Ge3ZrHf2O9 (No. 123) / LDA (remark: without LO-TO splitting) / maximum zone-center phonon frequency (no LO-TO splitting) 839 cm⁻¹
NaBiTi2O6 (No. 146), uniaxially strained by -0.8% along [0001] / r²SCAN (remark: without LO-TO splitting) / maximum zone-center phonon frequency (no LO-TO splitting) 818 cm⁻¹
Al3AsP2 (No. 156) / LDA (remark: without LO-TO splitting) / maximum zone-center phonon frequency (no LO-TO splitting) 442 cm⁻¹
BaPbSn2O6 (Amm2), -0.5% biaxial strain in the (001) plane / PBEsol (remark: without LO-TO splitting) / maximum zone-center phonon frequency (no LO-TO splitting) 707 cm⁻¹
Ta3Mo3Si2C4 (P3m1) / PET-OMat-S (machine-learned potential) (remark: without LO-TO splitting) / maximum zone-center phonon frequency (no LO-TO splitting) 653 cm⁻¹
MgGeSSe (No. 160) / PBEsol (remark: without LO-TO splitting) / maximum zone-center phonon frequency (no LO-TO splitting) 261 cm⁻¹
YSc2N3 (C2/m) / LDA (remark: without LO-TO splitting) / maximum zone-center phonon frequency (no LO-TO splitting) 625 cm⁻¹
hcp Au, biaxial ε∥ = +0.8%, (11-20) plane / PBE (remark: without LO-TO splitting) / maximum zone-center phonon frequency (no LO-TO splitting) 129 cm⁻¹
villiaumite (NaF) / PBE (remark: without LO-TO splitting) / maximum zone-center phonon frequency (no LO-TO splitting) 229 cm⁻¹; vs experimental value: highest zone-centre phonon = 250.5 cm⁻¹
Ba2SnZrO6 (No. 123) / PBEsol (remark: without LO-TO splitting) / maximum zone-center phonon frequency (no LO-TO splitting) 713 cm⁻¹
LiBiO2 (No. 141) / PW91 (remark: without LO-TO splitting) / maximum zone-center phonon frequency (no LO-TO splitting) 345 cm⁻¹
NaCl-type SnSb / PET-MAD-S 1.6 (machine-learned potential) (remark: without LO-TO splitting) / maximum zone-center phonon frequency (no LO-TO splitting) 28 cm⁻¹
ZrS2, sheet, uniaxially strained in-plane by +2.4%, normal to a shortest lattice vector / LDA (remark: without LO-TO splitting) / maximum zone-center phonon frequency (no LO-TO splitting) 343 cm⁻¹
Ta2NbN3 (R32) / LDA (remark: doubtful: differences from other cells or methods may come from unequal k-meshes, smearings or other settings; without LO-TO splitting) / maximum zone-center phonon frequency (no LO-TO splitting) 593 cm⁻¹
IrPt3Si4 (Pm) / PBE (remark: without LO-TO splitting) / maximum zone-center phonon frequency (no LO-TO splitting) 416 cm⁻¹
TaW3 (No. 225) / PBEsol (remark: without LO-TO splitting) / maximum zone-center phonon frequency (no LO-TO splitting) 205 cm⁻¹